First-principles data

cubic Laves phase LuAl2 (Fd-3m) | SCAN | density of states within about 0.2 eV of the Fermi level 0.570 states/eV per atom
AgY2Ge2 (P4/mbm), +2% (100) biaxial strain, out-of-plane dimension fixed | PBEsol (remark: doubtful: the average over energy may be far from the value at the Fermi level itself, and can even change the other way) | density of states within about 0.2 eV of the Fermi level 0.502 states/eV per atom
Fe2PtNi5 (P4/mmm), +1% uniaxial deformation along [001] | LDA | density of states within about 0.2 eV of the Fermi level 0.892 states/eV per atom | spin polarisation near the Fermi level -58.89 % | largest spin moment on one atom 2.803 μB
Ag3Cu3Al2 (Pm) | PW91 | density of states within about 0.2 eV of the Fermi level 0.320 states/eV per atom
InWO3 (Pm-3m), -0.75% uniaxial deformation along [001] | PBE (remark: doubtful) | density of states within about 0.2 eV of the Fermi level 0.239 states/eV per atom
trimolybdenum silicide (Fm-3m) | r²SCAN | density of states within about 0.2 eV of the Fermi level 0.664 states/eV per atom | mean Fermi velocity 4.850 10⁵ m/s
B2 RhAl (Pm-3m), at 15 GPa | r²SCAN | density of states within about 0.2 eV of the Fermi level 0.209 states/eV per atom | mean Fermi velocity 6.667 10⁵ m/s | melting point 3416 K [experiment: RhAl (Pm-3m) at ambient pressure: melting point 2333 K (phase-diagram study by thermal analysis)]
HfTiSe2Te2 (P3m1), -1.5% (0001) biaxial strain, out-of-plane dimension fixed | r²SCAN | density of states within about 0.2 eV of the Fermi level 0.249 states/eV per atom
alpha-AuTi3 (Pm-3m) | revPBE | density of states within about 0.2 eV of the Fermi level 1.689 states/eV per atom | shear modulus (Hill average) 29.16 GPa | Young's modulus (Hill average) 81.19 GPa | elastic constant C11 155.9 GPa | elastic constant C12 110.1 GPa | elastic constant C44 34.30 GPa
AgInCuSn (Pmn2_1), under +3.6% shear between [100] and [010] | r²SCAN | density of states within about 0.2 eV of the Fermi level 0.347 states/eV per atom | energy relative to the unstrained cell 2.194 meV/atom | shear stress 0.846 GPa
PdCo5 (P-6m2), (11-20)-plane biaxial strain: +1.2% | PBE | density of states within about 0.2 eV of the Fermi level 0.969 states/eV per atom | spin polarisation near the Fermi level -66.26 % | largest spin moment on one atom 1.783 μB | energy relative to the unstrained cell 3.333 meV/atom | mean in-plane stress, positive in tension 3.976 GPa
simple cubic tin | PBEsol | density of states within about 0.2 eV of the Fermi level 0.558 states/eV per atom | mean Fermi velocity 13.34 10⁵ m/s | shear modulus (Hill average) 14.80 GPa | Young's modulus (Hill average) 40.72 GPa | elastic constant C11 123.5 GPa | elastic constant C12 20.41 GPa [experiment: Sn (I41/amd): Young's modulus 55 GPa (polycrystal, rolled); Sn (β (tetragonal), I41/amd): shear modulus 20.6 GPa]